DFT results

With PW91, we obtain for the (10-10) surface of Ti2CN in R-3m (4.3 Å film) a DOS within ~0.2 eV of EF of 0.543 states/eV per atom.
Calculations on the (010) face of SnGeN2 in Ima2 (7.8 Å thick film) with DFT-PBE yield an E_surf of 0.9 J m-2.
Calculations on theta-Al2O3 with DFT-HSE06 yield a computed energy gap of 6.3 eV. When it is measured, the band gap is 7.4 eV (θ).
With revPBE, we obtain for the (10-10) face of AgAu in R-3m (4.2 Å thick film) a DOS within ~0.2 eV of EF of 0.308 states/eV per atom.
Calculations on the (100) face of TiZrO4 in I-4m2 (5.8 Å thick film) with DFT-HSE06 yield a computed energy gap of 4.2 eV. Experimentally, bulk TiZrO4 (alloy, Pbcn) has a band gap of 3.65 eV (diffuse reflectance at room temperature).
With DFT-r2SCAN, we obtain for the (11-20) surface of Ti3NbAl2C2 in P3m1 (4.6 Å film) (remark: doubtful: it includes the strain energy of another functional's geometry) an E_surf of 2.6 J m-2.
Calculations on an Ag(Ge) center in Si2GeO6 in C2 (site fraction 1/4) with DFT-r2SCAN yield a substitution energy E_sub of 9.1 eV.
Calculations on Pb5SnO8 in P4_22_12 with DFT-PBE (remark: doubtful: it includes the strain energy of another functional's geometry) yield an E_form of -1.1 eV atom⁻¹.
With DFT-PBEsol, we obtain for the (110) face of L10 FeNi in P4/mmm (7.0 Å thick film) a DOS within ~0.2 eV of EF of 1.027 states/eV per atom, an electron spin polarization in an energy window around EF of -71.14 % and a largest single-site spin moment (m_max) of 2.891 μ_B.
Calculations on the (110) face of SnWS2Te2 in Imm2 (10.7 Å thick film) with revPBE yield an E_vac − E_VBM of 4.7 eV.
With MS2, we obtain for the (001) surface of CdSbS2Cl in Pnma (12.8 Å film) (remark: doubtful: it includes the strain energy of another functional's geometry) an E_surf of 0.3 J m-2.
Calculations on HfWSe4 in Cm with DFT (LDA) yield a DOS within ~0.2 eV of EF of 0.515 states/eV per atom.
Calculations on Mo3TiCN3 in P3m1 with DFT-r2SCAN (remark: doubtful: it includes the strain energy of another functional's geometry) yield an E_form of -0.6 eV atom⁻¹.
With MACE-MPA-0 (machine-learned potential), we obtain for an Al(P)^{0} center (next to 4 Al) in GaAl2P3 in P3m1 (24 atoms per supercell, pure elements as reference) a formation energy of 3.1 eV.
With LAK, we obtain for AlSb in F-43m a V/N of 31 Å^3/atom. When AlSb (F-43m) is measured, the volume is 28.86 Å³/atom (diffraction).
With DFT-PBEsol, we obtain for the (100) surface of CaLi2 in I4/mmm (17.1 Å film) a mean NN distance of 3.150 Å, a film thickness measured between the outermost atomic centers of 15.43 Å and a minimum distance between any two atoms of 2.978 Å.
With TPSS, we obtain for AlTi2N in P6_3/mmc a DOS within ~0.4 eV of EF of 0.442 states/eV per atom.
With HSE06@PBE, we obtain for ZnO a computed energy gap of 2.6 eV. In the lab, it shows a band gap of 3.2 eV (bulk).
With PET-OMAD-S (machine-learned potential), we obtain for GaAgSeTe in P3m1 (remark: without LO-TO splitting) an ω_max(Γ) of 171 cm⁻¹.
Calculations on Ta2CaBaO6 in Fm-3m with MACE-MPA-0 (machine-learned potential) yield a bulk modulus of 177 GPa.
With DFT-PBEsol, we obtain for the (110) face of MnKCsH6 in F-43m (9.0 Å thick film) a net magnetic moment μ of 0.3 μB per atom.
Calculations on a V(Mg)^{0} center in rutile MgF2 (Mg-rich case, periodic cell with 24 atoms) with DFT-r2SCAN (remark: doubtful: it includes the strain energy of another functional's geometry) yield a formation energy of 14.0 eV.
With PET-OMat-S (machine-learned potential), we obtain for the (11-20) face of Al2AsSb in P3m1 (4.2 Å thick film) an E_surf of 0.5 J m-2.
Calculations on Li2O in R-3m ((111) biaxial strain, ε∥ = +1.6%) with DFT-PBEsol yield an a-axis lattice constant of 3.294 Å and a cell length c of 7.874 Å.